Simulation summary

Calculations on an Au substitutional on Pt (Au(Pt)) in half-Heusler TiPtGe (1 in 8) with GGA-PBE yield a cell parameter a of 6.005 Å, a mean dopant-site bond length (CN = 8) of 2.644 Å and a relative variation of the volume per atom of 0.862 %.
With GGA-PBE, we obtain for an Ag substitutional on Mg (Ag(Mg)) (site 2 of 2) in Mg2HgZn2Te5 (Cm) (1 in 6) a cell parameter a of 7.815 Å, a b lattice parameter of 4.518 Å, a c lattice constant of 18.74 Å, a mean dopant-site bond length (CN = 4) of 2.766 Å and a relative variation of the volume per atom of -0.578 %.
Calculations on a Cd substitutional on In (Cd(In)) in ordered Sc0.75In0.25N (P4/mmm) (1 in 4) with GGA-PBEsol yield a cell parameter a of 3.183 Å, a c lattice constant of 9.159 Å, a mean dopant-site bond length (CN = 6) of 2.342 Å and a relative variation of the volume per atom of 0.279 %.
Calculations on ordered In0.5Ga0.5N (R3m) with GGA-PBEsol yield a cell parameter a of 3.347 Å and a c lattice constant of 16.53 Å.
Calculations on a Bi substitutional on Mg (Bi(Mg)) in KMgAs (P4/nmm) (1 in 8) with GGA-PBE yield a cell parameter a of 4.671 Å, a c lattice constant of 7.894 Å, a mean dopant-site bond length (CN = 4) of 2.973 Å and a relative variation of the volume per atom of 4.481 %.
With GGA-PBE, we obtain for Ge substituting for Al (site 1 of 5) in GaAl5N3P3 (Cm) (1 in 15) a cell parameter a of 12.78 Å, a b lattice parameter of 3.561 Å, a c lattice constant of 8.517 Å, a mean dopant-site bond length (CN = 3) of 2.148 Å and a relative variation of the volume per atom of 1.461 %.
With GGA-PBEsol, we obtain for a Hf substitutional on Ta (Hf(Ta)) in ordered Ta0.5Nb0.5Cr2 (F-43m) (1 in 4) a cell parameter a of 6.879 Å, a mean dopant-site bond length (CN = 16) of 2.896 Å and a relative variation of the volume per atom of 0.793 %.
Calculations on YBa2Cu3O7 (Pmmm) with GGA-PBE yield a cell parameter a of 3.837 Å, a b lattice parameter of 3.923 Å and a c lattice constant of 11.81 Å. Experimentally, YBa2Cu3O7 (Pmmm) has a = 3.813, b = 3.881, c = 11.633 Å (diffraction, on the paper's own axes).
With GGA-PBEsol, we obtain for LuIn3 (Pm-3m) a cell parameter a of 4.510 Å, a density of 9.400 g cm⁻³, an average distance from each atom to its closest neighbor of 3.189 Å and a shortest interatomic distance of 3.189 Å. When LuIn3 (Pm-3m) is measured, a = 4.553 Å (diffraction).
Calculations on Cu2ScGaO4 (P-3m1) with GGA-PBE yield a cell parameter a of 3.134 Å and a c lattice constant of 11.50 Å.
Calculations on ordered Si0.5Ge0.5 (P3m1) with GGA-PBE yield a cell parameter a of 3.968 Å, a c lattice constant of 9.720 Å, a density of 3.786 g cm⁻³, an average distance from each atom to its closest neighbor of 2.420 Å and a minimum interatomic distance excluding H atoms of 2.409 Å.
Calculations on ordered AgBr0.25I0.75 (P3m1) with GGA-PBEsol yield a cell parameter a of 4.518 Å and a c lattice constant of 14.65 Å.